Simulation summary

formula & symmetry & system & experiment & method & remark & volume [Å³ per atom] \\
\hline
CoPd$_{3}$ & R-3m & - & - & LDA & - & 13 \\
Ag2Cu2O3 & I41/amd & - & volume = 13.22 Å³/atom (diffraction) & PBEsol & doubtful & 13 \\
Fe$_{6}$BGe$_{2}$ & P-62m & - & - & MACE-MPA-0 (machine-learned potential) & - & 11 \\
B$_{2}$PSb & Pmc2$_{1}$ & - & - & PET-MAD-S 1.6 (machine-learned potential) & - & 15 \\
YScTl$_{2}$Te$_{4}$ & P2/m & - & - & PBEsol & - & 32 \\
Cr$_{6}$InSi & Pm-3 & +2% biaxial strain in the (001) plane & - & PET-OMat-S (machine-learned potential) & - & 13 \\
LaMo$_{2}$SiGeC & P4mm & - & - & HISS & - & 16 \\
Ca$_{2}$Zn$_{6}$SiGe & Amm2 & - & - & r2SCAN & - & 18 \\
HfTi$_{2}$PdNi$_{3}$P$_{4}$ & Pm & -2% biaxial strain in the (001) plane & - & PET-MAD-S 1.6 (machine-learned potential) & - & 14 \\
LiScRhPt & F-43m & - & - & WC & - & 15 \\
AlAs & Cmcm & - & AlAs (F-43m): volume = 22.67 Å³/atom (diffraction) & PBEsol & - & 18 \\
In2AlBN4 & Pm & - & - & PBEsol & - & 11 \\